DFT results

Compound, Space group, Case, experimental value, Theory, Remark, Result
SbAlSe2Te, R3m, -, -, SevenNet-l3i5+D3(BJ) (machine-learned potential), -, C44 19.96 GPa; Poisson's ratio (Voigt–Reuss–Hill average) 0.329
wurtzite HgSe, -, -, "HgSe (F-43m): Poisson's ratio = 0.361 (isotropic average of measured elastic constants), Debye temperature = 151 K (from elastic constants, 10 MHz pulse-echo elastic constants)", PBE+D3(BJ), doubtful, C44 9.68 GPa; Poisson's ratio (Voigt–Reuss–Hill average) 0.392; longitudinal wave speed cL in a polycrystal 2.842 km s⁻¹; isotropic aggregate VS 1.199 km s⁻¹; Debye characteristic temperature from elastic data 130.1 K
Ba2RuNbO6, P4/mmm, -, -, MACE-MPA-0 (machine-learned potential), -, C44 76.68 GPa
wurtzite HgTe, P63mc, on the lattice of CdTe, "unstrained HgTe (F-43m): Poisson's ratio = 0.344 (isotropic average of measured elastic constants), longitudinal speed of sound = 2.76 km/s (298 K); unstrained HgTe (zincblende, F-43m): Debye temperature = 143 K (T → 0 limit, from elastic constants, ultrasonic pulse superposition)", DFT (PBEsol), -, C44 11.10 GPa; Poisson's ratio (Voigt–Reuss–Hill average) 0.368; longitudinal wave speed cL in a polycrystal 2.821 km s⁻¹; isotropic aggregate VS 1.288 km s⁻¹; Debye characteristic temperature from elastic data 133.6 K
AsSbSeTe2, R3m, -, -, MACE-MPA-0+D3(BJ) (machine-learned potential), -, C44 21.19 GPa; Poisson's ratio (Voigt–Reuss–Hill average) 0.243; longitudinal wave speed cL in a polycrystal 2.707 km s⁻¹; isotropic aggregate VS 1.577 km s⁻¹; Debye characteristic temperature from elastic data 171.8 K
MgLa2GeO6, P4/mmm, -, -, SevenNet-l3i5 (machine-learned potential), -, C44 78.62 GPa; Poisson's ratio (Voigt–Reuss–Hill average) 0.264; longitudinal wave speed cL in a polycrystal 6.587 km s⁻¹; isotropic aggregate VS 3.729 km s⁻¹; Debye characteristic temperature from elastic data 540.0 K
Mn3PdFe3, R3, -, -, PET-OMat-S (machine-learned potential), -, C44 51.19 GPa; Poisson's ratio (Voigt–Reuss–Hill average) 0.272; longitudinal wave speed cL in a polycrystal 4.680 km s⁻¹; isotropic aggregate VS 2.619 km s⁻¹; Debye characteristic temperature from elastic data 377.0 K
Mg2ZrGeO6, R3, -, -, rigid-ion Morse (force field), -, C44 57.27 GPa; Poisson's ratio (Voigt–Reuss–Hill average) 0.297; longitudinal wave speed cL in a polycrystal 7.504 km s⁻¹; isotropic aggregate VS 4.035 km s⁻¹; Debye characteristic temperature from elastic data 605.3 K